Simulation summary

With QSGW, we obtain for wurtz-stannite Li2CdGeS4 (r²SCAN-relaxed geometry) a computed E_g^dir of 4.70 eV. Measurements on Li2CdGeS4 (Pmn21) find a band gap of 3.1 eV.
Calculations on zinc-blende AlAs (r²SCAN-relaxed geometry) with HISS yield a computed E_g^dir of 3.34 eV. In the lab, it shows a smallest direct gap of 3.02 eV (zincblende, 300 K).
With B3LYP, we obtain for Cs2SnP2Se6 in No. 14 (remark: it relaxed far from the starting structure) a computed E_g^dir of 3.16 eV. Experiment gives it a band gap of 2.06 eV (monoclinic).
With evGW0, we obtain for AgTaO3 in No. 161 (r²SCAN-relaxed geometry) a computed E_g^dir of 4.12 eV.
Calculations on CuH in P63mc with BEEF-vdW yield a computed E_g^dir of 1.75 eV.
With HSEsol, we obtain for Mn7SiO12 in No. 142 a computed E_g^dir of 1.85 eV.
Calculations on BaSn2S5 in No. 56 (r2SCAN+rVV10 optimized structure) with PBEsol-1/2 yield a computed E_g^dir of 2.50 eV.
Calculations on CsErZnTe3 in No. 63 with r2SCANh (remark: 4f levels left out) yield a computed E_g^dir of 2.28 eV. In experiments on it, the band gap is 2.12 eV (approximate value).
Calculations on Cd4As2Br3 in No. 205 with r2SCAN-L yield a computed E_g^dir of 1.25 eV.
Calculations on α-Mn2O3 in No. 61 with r2SCANh yield a computed E_g^dir of 1.59 eV. In the lab, Mn2O3 (ζ, perovskite, P-1) shows a band gap of 0.45 eV (direct).
With r2SCAN0, we obtain for Ca2AlNbO6 in P21/c a computed E_g^dir of 6.37 eV.
Calculations on defect chalcopyrite ZnIn2Te4 (r2SCAN+rVV10 optimized structure) with DD-RSH-CAM with spin-orbit coupling yield a computed E_g^dir of 1.67 eV. In experiments on it, the smallest direct gap is 1.87 eV (reflectivity).
With DD-r2SCANH with spin-orbit coupling, we obtain for CsCuS6 in No. 2 (r2SCAN+rVV10 optimized structure) a computed E_g^dir of 2.44 eV. In experiments on it, the band gap is 2.2 eV.
With HSE06+D3, we obtain for K2Ce(PO4)2 in No. 141 a computed E_g^dir of 3.42 eV. Measurements on K2Ce(PO4)2 (P21/c) find a band gap of 2.46 eV (optical absorption).
Calculations on alpha-Cs3Sb2Cl9 in P321 (on the r2SCAN+rVV10 structure) with B3LYP yield a computed E_g^dir of 3.47 eV. Experiment gives Cs3Sb2Cl9 (orthorhombic beta phase, Pnma) an optical gap of 2.86 eV (UV-vis absorption).
Calculations on BaZnOS in Cmcm with r²SCAN yield a computed E_g^dir of 2.96 eV.
Calculations on antifluorite K2Se with HSE06+D3 yield a computed E_g^dir of 3.36 eV.
With r2SCANh, we obtain for hexagonal La2O2S in P-3m1 (on the r2SCAN structure) a computed E_g^dir of 4.30 eV.
With HSE06, corrected for spin-orbit coupling, we obtain for Th3N4 in R-3m a computed E_g^dir of 2.72 eV.
Calculations on kesterite Cu2ZnGeS4 in No. 82 with optB88-vdW yield a computed E_g^dir of 0.46 eV. Measurements on it find a band gap of 2.07 eV (300 K, optical transmission).
Calculations on Zn4Si2O7(OH)2·H2O in No. 44 with r2SCANh yield a computed E_g^dir of 5.06 eV.
Calculations on K3Ta2AsSe11 in No. 9 with AM05 yield a computed E_g^dir of 1.21 eV.
With G0W0 from HSE06, we obtain for vacancy-ordered double perovskite Cs2TeI6 (r2SCAN+rVV10 optimized structure) a computed E_g^dir of 2.91 eV.
With HSE, we obtain for LiClO4 in No. 62 a computed E_g^dir of 8.44 eV.
Calculations on Pb3O4 in No. 135 (r²SCAN-relaxed geometry) with G0W0 from PBE yield a computed E_g^dir of 2.36 eV.
Calculations on cubic perovskite SrTiO3 with r2SCAN+D3 yield a computed E_g^dir of 2.64 eV. Experiment gives it a smallest direct gap of 3.77 eV (cubic perovskite, single crystal, 300 K, spectroscopic ellipsometry).
Calculations on α-BeCl2 in No. 72 with revPBE+D3 yield a computed E_g^dir of 6.85 eV.
Calculations on YAB (YAl3(BO3)4) with rev-vdW-DF2 yield a computed E_g^dir of 5.50 eV. As measured, it has an optical gap of 7.5 eV (ultraviolet transmission cutoff).
With r2SCANh, we obtain for monoclinic GeP (r2SCAN+rVV10 optimized structure) a computed E_g^dir of 1.41 eV. As measured, it has a band gap of 0.9 eV.
Calculations on Ag2MoI4O14 in No. 15 (r²SCAN-relaxed geometry) with TASK yield a computed E_g^dir of 2.35 eV.
With HSE, we obtain for KSb in No. 14 a computed E_g^dir of 1.22 eV. Experimentally, it has a band gap of 0.9 eV.
Calculations on Cs2Hg3S4 in No. 72 (r2SCAN+rVV10 optimized structure) with G0W0 from PBE yield a computed E_g^dir of 3.03 eV. Measurements on it find an optical gap of 2.8 eV (roughly, at an unstated temperature).